UNi2Ga (space group P63/mmc) by r2SCAN → formation energy -0.37 eV/atom
Co₄ZnO₅ (space group I4̄m2, tetragonal), transition: Néel by PBE+U linear response, mean field → molecular-field Néel point from a linear-response calculation 153 K
pseudobrookite Ti₂MgO₅ by r2SCAN → magnetic moment 0.00 μB per atom
Al₃ScC₂O₂ (space group P3m1, trigonal) by r2SCAN+rVV10 → volume per atom 11.5 Å^3/atom
orthorhombic BaSiO₃ by HSE06 → magnetic moment 0.00 μB per atom
Pt2Be (space group Cmcm) by r2SCAN → volume per atom 12.8 Å^3/atom
AgBiOS (space group P4/nmm) by r2SCAN+D4 → magnetic moment 0.00 μB per atom
PtMg (space group P2₁3, cubic) by HSE06 → calculated band gap Eg 0.00 eV
YAuIn (space group F-43m) by r2SCAN → shear modulus of elasticity 11 GPa, Young's modulus 30 GPa
TiFeRb₂O₄ (space group C222₁, orthorhombic) by r2SCAN+U → formation energy -2.30 eV/atom
Li4MnFe3O8 (space group C2/m) by r2SCAN+U+V → mean Hubbard parameter U from r2SCAN linear-response calculations 4.76 eV, r2SCAN linear-response inter-site V averaged over the ligands 0.77 eV
BiAcRa₂O₆ (space group R3, rhombohedral) by r2SCANh → calculated direct gap Eg^dir 3.58 eV, density 8.66 g/cm^3, energy relative to competing phases 110 meV atom⁻¹
SBr2 (space group I-4) by r2SCAN+D4 → volume per atom 35.9 Å^3/atom
Cs2NaMoCl6 double perovskite (space group Fm-3m) by r2SCAN+rVV10 → magnetic moment 0.00 μB per atom
FeTa2Se6 (space group P63/mcm) by r2SCAN+rVV10 → magnetic moment 0.00 μB per atom
FeCuCs₂F₆ (space group I4/mmm, tetragonal) by r2SCAN+U → density 4.84 g/cm^3
LaTaO3(TeO3) (space group P21/m) by PBE → formation energy -2.43 eV/atom
CsCl-type IrTm, element: H by r2SCAN (remark: 4f levels left out) → calculated energy gap Eg of the hydrogen-filled host 0.00 eV
CrPbO₃ (space group R3c, rhombohedral) by r2SCAN+U+rVV10 → volume per atom 11.4 Å^3/atom
AlLiK₂F₆ (space group P3̄m1, trigonal) by r2SCAN0 → volume per atom 12.0 Å^3/atom; vs expt.: volume = 12.52 Å³/atom (diffraction)
ZrOTe (space group P4/nmm, tetragonal) by r2SCAN → magnetic moment 0.00 μB per atom
SnCsCl₃ (space group R3c, rhombohedral) by r2SCAN+rVV10 → volume per atom 33.6 Å^3/atom; vs expt.: SnCsCl3 (Pm-3m): volume = 33.35 Å³/atom (diffraction)
Hf₂Co₃F₁₅ (space group P2/m, monoclinic) by r2SCAN+U → maximum local magnetic moment 3.06 μB, magnetisation μ0M 0.00 T, FM stabilisation energy against the most favourable competing order -51 meV per magnetic atom
ordered EuSb₀.₅As₀.₅ (space group R3̄m, rhombohedral) by r2SCAN → volume per atom 30.5 Å^3/atom